{"formula": "rhombohedral AlFeO3", "sg": "R3c, No. 161", "case": "temperature: 300", "xc": "Boltzmann equation in the hybrid HSE06", "remark": "without scattering by spins", "κl,avg (HSE06, T = 300 K) [W/m·K]": 16.9, "phonon thermal conductivity κph in the direction where it is lowest, from the Boltzmann equation with HSE06 at 300 K [W/m·K]": 16.35, "highest-to-lowest directional ratio of lattice thermal conductivity κl at 300 K obtained by solving the BTE with HSE06": 1.09}
{"formula": "rhombohedral Mg2La8P3S6", "sg": "R-3m, No. 166", "xc": "r2SCAN+rVV10, for the best-conducting or the mean polarisation", "lowest plasmon resonance energy (max-conductivity or avg. polarization) [eV]": 1.93}
{"formula": "tetragonal Sn2Ta5Si", "sg": "I4/mcm, No. 140", "xc": "r2SCAN+rVV10", "formation energy [eV atom⁻¹]": -0.24}
{"formula": "orthorhombic InMgPbNaSe4", "sg": "Imma, No. 74", "xc": "r2SCANh", "cell volume per atom [Å³/atom]": 24.2}
{"formula": "monoclinic AlMnCaF7(10-1)", "sg": "P2/m, No. 10", "xc": "r2SCAN+U", "surface energy per unit area [J m-2]": 0.58}
{"formula": "rhombohedral AlRu4Si3", "sg": "R-3m, No. 166", "xc": "r²SCAN", "net spin moment [Bohr magnetons per atom]": 0.00}
{"formula": "cubic Al3Zn(111)", "sg": "Pm-3m, No. 221", "xc": "r²SCAN", "surface energy per unit area [J m-2]": 0.83}
{"formula": "triclinic Fe3Na6P4O16", "sg": "P-1, No. 2", "xc": "a learned potential, harmonic, on a structure that the potential relaxed and DFT didn't", "lowest Γ-point optical phonon frequency from a machine-learned potential (negative if imaginary) [cm-1]": 63, "ω_max(Γ) (MLIP, no LO-TO splitting) [cm-1]": 1138, "lowest cell-doubling zone-boundary phonon frequency (MLIP, imaginary modes shown as negative) [cm-1]": 27, "largest imaginary phonon frequency from a machine-learning potential (given as negative, 0 if none) [cm-1]": 0, "MLIP maximum phonon frequency [cm-1]": 1155, "mean phonon frequency ⟨ω⟩ (MLIP) [cm-1]": 426}
{"formula": "cubic TiSr2GeO6", "sg": "Fm-3m, No. 225", "xc": "PBE0", "remark": "without LO-TO splitting", "highest-frequency Γ mode without LO–TO splitting [cm-1]": 845}
{"formula": "rhombohedral LaBaSbSe", "sg": "R3m, No. 160", "xc": "HSE06", "ω_max(Γ) in HSE06 without LO-TO splitting [cm-1]": 142, "HSE06 IIR of the most intense line [km/mol per formula unit]": 450, "total IR intensity per unit volume (HSE06) [km/mol per Å³]": 8.37, "fraction of the total IR intensity in the strongest line (HSE06) [%]": 37}
{"formula": "ZnS", "sg": "P42/mnm", "observed": "ZnS (phase not stated): band gap 3.54 eV (298 K)", "xc": "HSE06", "theoretical band gap [eV]": 3.52}
{"formula": "orthorhombic RuTiYO6", "sg": "Pna2_1, No. 33", "xc": "r²SCAN", "bulk elastic modulus [GPa]": 192}
{"formula": "triclinic ReTaO6", "sg": "P1, No. 1", "xc": "r2SCAN+rVV10", "cell volume per atom [Å³/atom]": 13.9}
{"formula": "O3-CoLiO2", "case": "temperature: 300", "observed": "thermal conductivity 4 W/(m K) (polycrystal, 280 K, steady-state)", "xc": "HSE06", "c-axis κl at T = 300 K obtained by solving the BTE at the HSE06 level [W/m·K]": 7.58}
{"formula": "KTlRe2O8", "sg": "I-4", "case": "(001) surface", "xc": "r²SCAN", "surface energy per unit area [J m-2]": 0.19}
{"formula": "monoclinic AuSi2P3", "sg": "Cc, No. 9", "case": "temperature: 300", "xc": "Boltzmann equation in r2SCAN+rVV10", "r2SCAN BTE lattice thermal conductivity at 300 K, averaged over x, y and z [W/m·K]": 7.01, "minimum principal component of κph(300 K) from the BTE at the r²SCAN level [W/m·K]": 6.13, "r2SCAN Boltzmann-transport lattice thermal conductivity anisotropy (highest/lowest direction) at 300 K": 1.27, "average phonon linewidth-to-frequency ratio at 300 K from the Boltzmann transport equation with r2SCAN [%]": 1.09, "off-diagonal share of the lattice thermal conductivity at 300 K from r2SCAN Boltzmann transport [%]": 1.90}
{"formula": "monoclinic Sc5Cu9Se12", "sg": "P2, No. 3", "xc": "HSE06", "theoretical band gap [eV]": 1.02}
{"formula": "cubic Al12Mg13Ca4", "sg": "I-43m, No. 217", "xc": "r²SCAN", "formation energy [eV atom⁻¹]": -0.12}
{"formula": "tetragonal AlCuO2", "sg": "I-4m2, No. 119", "observed": "AlCuO2 (delafossite, R-3m): thermal conductivity 3.5 W/(m K) (298 K, bulk material)", "xc": "r²SCAN", "κph,a (300 K, r2SCAN BTE) [W/m·K]": 27.94, "κph(300 K) parallel to b from the Peierls–Boltzmann equation at the r²SCAN level [W/m·K]": 27.94, "κL,c(300 K) from DFT (r2SCAN) + phonon BTE [W/m·K]": 27.79, "mean free path above which phonons carry half of the heat at 300 K (Boltzmann transport, r²SCAN) [nm]": 34.1, "direction-averaged phonon thermal conductivity of the isotopically pure crystal at 300 K from the Boltzmann transport equation with r2SCAN [W/m·K]": 28.22, "four-phonon scattering rate of heat-carrying phonons normalized to their total rate at 300 K (Boltzmann equation, r2SCAN functional) [%]": 18.9}
{"formula": "hexagonal NbMgN2", "sg": "P6_3/mmc, No. 194", "xc": "r²SCAN", "theoretical band gap [eV]": 0.00}
{"formula": "hexagonal BiSrNa", "sg": "P-62m, No. 189", "xc": "r²SCAN", "volumetric mass density [g/cc]": 5.27, "E_compound − E_competing phases [meV per atom]": -71, "E_coh [eV atom⁻¹]": 2.64}
{"formula": "Rb2Na2Se", "sg": "R-3m", "xc": "isotropic Eliashberg theory in r2SCAN", "superconducting critical temperature Tc (isotropic Migdal–Eliashberg, r2SCAN) [K]": 0.0}
{"formula": "tetragonal InCdHgCuS4", "sg": "I-4, No. 82", "xc": "r2SCAN+rVV10", "rigidity modulus [GPa]": 19, "E [GPa]": 53}
{"formula": "orthorhombic PdCu3O4", "sg": "Cmmm, No. 65", "xc": "r2SCAN+U", "cell volume per atom [Å³/atom]": 11.2}
{"formula": "orthorhombic Bi2SnBa2", "sg": "Immm, No. 71", "xc": "r2SCAN+rVV10", "volumetric mass density [g/cc]": 7.16, "E_compound − E_competing phases [meV per atom]": 42, "E_coh [eV atom⁻¹]": 3.48, "electronic density of states at the Fermi level N(EF) [per eV per atom]": 0.45}
{"formula": "monoclinic In2Ag2TeS3", "sg": "C2, No. 5", "xc": "Meep, on r2SCAN+rVV10 with the gap of HSE06", "extinction ratio of the wire grid at 193 nm [dB]": 32.3, "wire-grid polarizer transmittance at 193 nm [%]": 25}
{"formula": "V3GeC", "sg": "Cmcm", "xc": "r²SCAN", "theoretical band gap [eV]": 0.00}
{"formula": "monoclinic PdTl2As4Se6S2", "sg": "C2/m, No. 12", "xc": "r2SCAN+rVV10", "volumetric mass density [g/cc]": 5.65, "E_compound − E_competing phases [meV per atom]": 31, "E_coh [eV atom⁻¹]": 3.16}
{"formula": "tetragonal GaZn2CuS4", "sg": "I-4, No. 82", "xc": "DD-r2SCANH with spin-orbit coupling", "DD-r2SCANH minimum direct gap minus fundamental gap [eV]": 0.00}
{"formula": "orthorhombic IrOsRe6(100)", "sg": "Pmm2, No. 25", "xc": "r²SCAN", "surface energy per unit area [J m-2]": 2.92}
{"formula": "NaSr2SbO", "sg": "P4/mmm", "case": "(100) surface", "xc": "r2SCAN+rVV10", "remark": "may be polar", "surface energy per unit area [J m-2]": 0.93}
{"formula": "orthorhombic Cs2WO6Te", "sg": "Pnma, No. 62", "xc": "HSE06", "net spin moment [Bohr magnetons per atom]": 0.00}